Computed values

[PBEsol] Cs2TiF6 (P-3m1): total (electronic + ionic) dielectric constant = 8.6
[r2SCAN+D3(BJ)] hafnon (HfSiO4): total (electronic + ionic) dielectric constant = 11.5; vs experimental value: static permittivity = 9.71 (powder, LCR meter at 1 MHz)
[r2SCAN] Cs3NbSe3Te (R3m, #160): total (electronic + ionic) dielectric constant = 8.2
[PBEsol] Rb3NbSeTe3 (R3m), +2.4% biaxial strain in the (0001) plane (remark: doubtful): total (electronic + ionic) dielectric constant = 9.5
[PBEsol] RbRhTe2 (R-3m) (remark: doubtful): total (electronic + ionic) dielectric constant = 18.9
[PBEsol] BaHfN2 (I-42d, #122): total (electronic + ionic) dielectric constant = 16.1
[LDA] Ca3GeO5 (P-43m, #215): total (electronic + ionic) dielectric constant = 11.0
[PBEsol] Sr2TiSnO6 (I4/m, #87): total (electronic + ionic) dielectric constant = 30.8
[r2SCAN+D3(BJ)-ATM] Cs2TaOF5 (I4mm, #107): total (electronic + ionic) dielectric constant = 5.8
[r2SCAN] Zn2SSe (P-4m2), +2.4% biaxial strain in the (001) plane, other dimensions held: total (electronic + ionic) dielectric constant = 9.7
[PBEsol] MgSnO2 (I4mm, #107): total (electronic + ionic) dielectric constant = 9.2
[PBEsol] MgZn5O6 (P-3m1, #164), at a pressure of 3 GPa: total (electronic + ionic) dielectric constant = 21.0
[r2SCAN] CdZn7Se2Te6 (Pmm2, #25), (010)-plane biaxial strain: -1.6%: total (electronic + ionic) dielectric constant = 10.4
[PBEsol] Tl2Li3I5 (C2/m, #12): total (electronic + ionic) dielectric constant = 15.0
[PBEsol] Bi2SiO5 (Cmc21, #36), -1% uniaxial deformation along [100]: total (electronic + ionic) dielectric constant = 31.0; vs experimental value: unstrained Bi2SiO5 (orthorhombic, Cmc21): static permittivity = 30
[r2SCAN] Ba2H3I (P-3m1): total (electronic + ionic) dielectric constant = 10.7
[PBEsol] FrLaS2 (P63/mmc, #194), keeping the FrLuS2 lattice: total (electronic + ionic) dielectric constant = 12.3
[r2SCAN+D3(BJ)-ATM] InAl3PAs3 (Pmm2, #25), -3% uniaxial deformation along [010]: total (electronic + ionic) dielectric constant = 10.8
[PBEsol] Ac4Se3SBr4 (I-42m, #121): total (electronic + ionic) dielectric constant = 13.1
[PBEsol] RbKLi2Se2 (P4mm, #99), (110)-plane biaxial strain: -3%: total (electronic + ionic) dielectric constant = 8.0
[PBEsol] Cs2CaMgAs2 (P-4m2, #115): total (electronic + ionic) dielectric constant = 12.4
[r2SCAN+D4] AgSbO2 (C2/c, #15), keeping the NaSbO2 lattice: total (electronic + ionic) dielectric constant = 19.6
[r2SCAN] CsMg4As3 (P4/mmm): total (electronic + ionic) dielectric constant = 12.2
[LDA] NaGaO2 (R-3m, #166): total (electronic + ionic) dielectric constant = 10.3
[r2SCAN] NaRb2TlBr6 (R-3), on the lattice of NaRb2TlCl6: total (electronic + ionic) dielectric constant = 7.6
[PBEsol] ZnIn2SSe3 (P1, #1) (remark: doubtful): total (electronic + ionic) dielectric constant = 11.2
[LDA] BeZn3S4 (P-43m), -0.8% uniaxial strain along [001]: total (electronic + ionic) dielectric constant = 8.5
[r2SCAN] Ga2O3 (R-3, #148): total (electronic + ionic) dielectric constant = 13.9; vs experimental value: Ga2O3 (β, monoclinic, C2/m): static permittivity = 10
[PBEsol] Ba4SbICl4 (Cm): total (electronic + ionic) dielectric constant = 9.7
[PBEsol] CsKBi2O5 (P1, #1): total (electronic + ionic) dielectric constant = 11.9
[r2SCAN] VRuP (F-43m, #216), keeping the VRuAs lattice: total (electronic + ionic) dielectric constant = 47.4
[r2SCAN] LuNbO4 (C2/m): total (electronic + ionic) dielectric constant = 43.3; vs experimental value: LuNbO4 (C2/c): static permittivity = 17.4 (ceramic, microwave frequency (GHz))